{"formula": "MgCu2SiO4", "sg": "No. 164", "xc": "PBE", "volume [Å³ per atom]": 11}
{"formula": "NiPd3Co3Fe7", "sg": "No. 99", "xc": "MACE-MPA-0 (machine-learned potential)", "volume [Å³ per atom]": 13}
{"formula": "L12-ordered PtFe3", "case": "(001)-plane biaxial strain: +2%", "xc": "PBEsol", "density of states within about 0.2 eV of the Fermi level [states/eV per atom]": 1.058, "mean Fermi velocity [10⁵ m/s]": 2.899, "spin polarisation near the Fermi level [%]": -62.19, "largest spin moment on one atom [μB]": 2.692, "experiment": "unstrained PtFe3 (Pm-3m): ordered moment 2.7 μB (for Fe)"}
{"formula": "GaB2As3", "sg": "Imm2", "case": "+1% biaxial strain in the (001) plane", "xc": "PET-OMat-S (machine-learned potential)", "volume [Å³ per atom]": 17}